Computed values

When tetragonal CsCaP (space group P4/nmm) (at 2 GPa) is calculated with PBEsol+D3, the theoretical E_g (direct) is 1.680 eV.
When Al4CO4 (space group Cmc21) (+2% uniaxial strain along [010], other dimensions held) is calculated with DFT-PBEsol, the energy relative to the unstrained structure is 2.533 meV per atom and the uniaxial stress σ (positive in tension) is 3.234 GPa.
When monoclinic CsRbK₂Au₂Sb₂ (space group Pm) (-1.5% biaxial strain in the (001) plane) is calculated with DFT-PBEsol, the volume per atom is 35.4 A^3/atom.
When orthorhombic TiTaAgAl (space group Pmmm) (on the lattice of TiTaRuAl) is calculated with DFT-PBEsol, the electronic DOS in a window of about ±0.2 eV centered on the Fermi energy is 0.951 states/eV per atom, the Fermi-surface average of v_F is 3.968 10⁵ m/s, the direction-averaged Drude plasma frequency is 5.751 eV and the mean ρ_0 × λ over crystal directions is 7.079 10⁻¹⁶ Ω m².
We ran HSE12 on CaOsPtSi2 (space group I-4m2) (remark: without LO-TO splitting) and found that its ω_max(Γ) is 454 1/cm.
When orthorhombic ordered Sc₀.₂₅Al₀.₇₅N (space group Amm2) is calculated with HISS, the ω_max(Γ) of the simulation cell is 852.7 1/cm.
When Al7N4Sb3 (space group R3m) is calculated with SevenNet-0 (machine-learned potential) (remark: without LO-TO splitting), the ω_max(Γ) is 666 1/cm.
We ran DFT-PBEsol on Mn2FeCoAl8 (space group I4/mmm) and found that its volume per atom is 12.8 A^3/atom.
We ran AM05 on MgCdHg2S4 (space group Pm) (remark: doubtful: it includes the strain energy of another functional's geometry) and found that its enthalpy of mixing ΔH_mix from the Pmc21 end members MgHgS₂ and CdHgS₂ is 1.880 meV per atom.
We ran DFT (LDA) on hexagonal TiS₂ (space group P6₃mc) (+2.4% biaxial strain in the (0001) plane) and found that its lowest zone-center optical phonon frequency (negative if imaginary) is 27.64 1/cm.
When tetragonal SrZn₂GaSi (space group I4mm) (+0.8% uniaxial strain along [100]) is calculated with DFT-PBEsol (remark: without LO-TO splitting), the ω_max(Γ) is 319 1/cm.
When orthorhombic ZrMo₃B₄ (space group Pmm2) is calculated with DFT-PBEsol (remark: without LO-TO splitting), the ω_max(Γ) is 736 1/cm.
When triclinic NaAg₂BiBrCl₅ (space group P1) is calculated with hybrid DFT (HSE06) (remark: doubtful: it includes the strain energy of another functional's geometry), the enthalpy of mixing ΔH_mix from the R3 end members NaAg₂BiBr₆ and NaAg₂BiCl₆ is 1.510 meV per atom.
We ran evGW0@r2SCAN on monoclinic B₅P₂AsBi₂ (space group C2) (at 5 GPa) and found that its theoretical band-gap energy is 1.54 eV.
We ran r2SCAN+D3(BJ) on trigonal CsZnSbCl₆ (space group P312) and found that its volume per atom is 32.9 A^3/atom.
We ran DFT-PBEsol on monoclinic H₂MgO₂ (space group Cm) and found that its heat of formation is -1.79 eV atom⁻¹. As measured, H2MgO2 (P-3m1) has a formation enthalpy of -924.54 kJ/mol (298.15 K).
We ran hybrid DFT (HSE06) on cubic Ca₃AlO (space group Pm3̄m) (-1% uniaxial strain along [110]) (remark: doubtful: the k-mesh, or the interpolation on it, may be too coarse; without LO-TO splitting) and found that its ω_max(Γ) is 289 1/cm.
We ran DFT (r2SCAN) on Hf4AlC2As (space group P-6m2) (on the lattice of Hf4SnC2As) and found that its electronic DOS in a window of about ±0.2 eV centered on the Fermi energy is 0.391 states/eV per atom.
When rhombohedral NaNCO (space group R3m) (at 5 GPa) is calculated with DFT (r2SCAN), the volume change is -12.13 %.
When monoclinic Cu₄Ag (space group C2/m) is calculated with DFT-PBEsol, the electronic DOS in a window of about ±0.4 eV centered on the Fermi energy is 0.297 states/eV per atom and the ω_max(Γ) of the simulation cell is 256.6 1/cm.
We ran DFT-PBEsol on tetragonal Sr₂Cr₃As₂O₂ (space group I4̄m2) (at 12 GPa) (remark: without LO-TO splitting) and found that its ω_max(Γ) is 563 1/cm.
We ran GAM on chalcopyrite AgInSe₂ (-3% uniaxial strain along [110]) and found that its lowest zone-center optical phonon frequency (negative if imaginary) is 30.70 1/cm.
When cubic Y₄As₃N (space group Pm3̄m) is calculated with vdW-DF2, the heat of formation is -1.34 eV atom⁻¹.
When orthorhombic TiNbGe (space group Pmm2) is calculated with DFT (r2SCAN), the λ_ep is 0.277 and the electron mean free path at 300 K is 6.377 nm.
We ran DD-RSH-CAM+SOC on rhombohedral KLaS₂ (space group R3̄m) (+3% uniaxial strain along [1-100]) and found that its theoretical band-gap energy is 4.18 eV. Measurements on KLaS2 (R-3m) find a band gap of 3.82 eV (doped, band edge in photoluminescence excitation).
When trigonal Cd₃HgZn₂Te₆ (space group P3m1) (at 0.5 GPa) is calculated with vdW-DF-C09, the volume per atom is 32.4 A^3/atom.
When rhombohedral ThOsH₆ (space group R3̄m) is calculated with hybrid DFT (HSE06) (remark: without LO-TO splitting), the ω_max(Γ) is 2130 1/cm.
We ran HSE06+D3(BJ) on orthorhombic CuSe (space group Pmmn) (remark: without LO-TO splitting) and found that its ω_max(Γ) is 250 1/cm. Experimentally, CuSe (hexagonal CuSe, P63/mmc) has a highest zone-centre phonon of 262 cm⁻¹ (powder, micro-Raman spectroscopy).
We ran DFT (LDA) on trigonal Sn₃GeS₂Se₆ (space group P3m1) (-0.8% biaxial strain in the (0001) plane) and found that its energy relative to the unstrained structure is 1.239 meV per atom and its average in-plane stress (σ_xx + σ_yy)/2 (tensile > 0) is -1.088 GPa.
We ran DFT (r2SCAN) on rhombohedral ordered Sn₀.₃₇₅Si₀.₆₂₅ (space group R3m) (on the lattice of Ge3Si5) and found that its average nearest-neighbor distance is 2.334 angstrom and its Sn-site bond length averaged over the 4 nearest neighbours is 2.513 angstrom.
We ran hybrid DFT (HSE06) on rhombohedral ordered Sn₀.₉Si₀.₁ (space group R3m) (+2% biaxial strain in the (0001) plane) and found that its theoretical band-gap energy is 0.00 eV.
When tetragonal Zn₄HgSeTe₄ (space group I4̄) is calculated with DFT-PBEsol, the heat of formation is -0.39 eV atom⁻¹.